When unstrained SZn (F-43m) is measured, the volume is 19.78 Å³/atom (diffraction). Within PBEsol, sphalerite (SZn) ([001] axis strained uniaxially by -1%) is found to have an average volume per atom of 19.1 Å³ per atom. tetragonal MgNOY (space group P4/mmm) was studied in TM, where its average volume per atom equals 12.7 Å³ per atom. Within PBEsol, trigonal Cd2MgTe3 (space group P3m1) is found to have an average volume per atom of 33.9 Å³ per atom. Within PET-OMat-S (machine-learned potential), tetragonal Ag2CaCd2 (space group I4/mmm) is found to have an average volume per atom of 24.1 Å³ per atom. As measured, unstrained PtS2 (P-3m1) has a volume of 18.26 Å³/atom (diffraction). Within r²SCAN+D3(BJ), rhombohedral PtS2 (space group R-3m) (-1.2% isotropic strain within the (0001) plane) is found to have an average volume per atom of 19.0 Å³ per atom. Within PET-MAD-S 1.6+D3(BJ) (machine-learned potential), orthorhombic CdMgSSe (space group Pmm2) is found to have an average volume per atom of 25.2 Å³ per atom. monoclinic Cl2F2Ti (space group P2/c) (under 4.5 GPa) was studied in HSE06+D3(BJ), where its average volume per atom equals 16.4 Å³ per atom. hexagonal Sb2Te (space group P-3m1) ([1-100] axis strained uniaxially by -1.6%) was studied in HSE06+D3(BJ), where its average volume per atom equals 29.5 Å³ per atom. Experimentally, Cl6Cs2InLi (R-3m) has a volume of 28.02 Å³/atom (diffraction). Within TM, trigonal Cl6Cs2InLi (space group P-3m1) is found to have an average volume per atom of 27.5 Å³ per atom. Within LDA, Cs2KTlF4 (space group Cm) is found to have an average volume per atom of 22.5 Å³ per atom. When unstrained BaO3Pb (C2/m) is measured, the volume is 15.47 Å³/atom (diffraction). Within r2SCAN, tetragonal BaO3Pb (space group I4/mcm) (-1% isotropic strain within the (100) plane) is found to have an average volume per atom of 15.6 Å³ per atom. In experiments on unstrained CdTe (F-43m), the volume is 34.01 Å³/atom (diffraction). Within r2SCAN, cinnabar-type CdTe (space group P3_121) ([1-100] axis strained uniaxially by -0.5%) is found to have an average volume per atom of 31.4 Å³ per atom. orthorhombic N2TaTi3 (space group Imm2) was studied in r2SCAN, where its average volume per atom equals 12.8 Å³ per atom. orthorhombic BaMg2O3 (space group Immm) was studied in MS0, where its average volume per atom equals 13.2 Å³ per atom. In experiments on unstrained B2Mn (P6/mmm), the volume is 7.93 Å³/atom (diffraction). Within HSE06, AlB2-type B2Mn (space group P6/mmm) ([1-100] axis strained uniaxially by -0.75%) is found to have an average volume per atom of 8.2 Å³ per atom. orthorhombic Al4MgSr (space group Cmmm) was studied in BEEF-vdW, where its average volume per atom equals 22.5 Å³ per atom. Within HISS, tetragonal MgNScZr2 (space group P4/mmm) (+2.4% isotropic strain within the (001) plane) is found to have an average volume per atom of 18.7 Å³ per atom. Ga2STe2 (space group Cc) was studied in PBEsol, where its average volume per atom equals 28.1 Å³ per atom. Within PBEsol, orthorhombic AsGa3P2 (space group Pmm2) is found to have an average volume per atom of 20.9 Å³ per atom. Within HSE06, tetragonal CdPd2Pt (space group P4/mmm) is found to have an average volume per atom of 15.9 Å³ per atom. Within PBEsol, monoclinic Na2S4SnTh (space group P2/m) is found to have an average volume per atom of 24.0 Å³ per atom. Measurements on unstrained TiNiGa (P-62m) find a volume of 14.08 Å³/atom (diffraction). Within r²SCAN+SOC, TiNiGa (space group P-62m) (-0.5% biaxial strain in the (10-10) plane) is found to have an average volume per atom of 13.5 Å³ per atom. V6WSi (space group Pm-3) was studied in PBEsol, where its average volume per atom equals 13.2 Å³ per atom. rhombohedral As2In3 (space group R-3m) was studied in r²SCAN+D3(BJ), where its average volume per atom equals 23.8 Å³ per atom.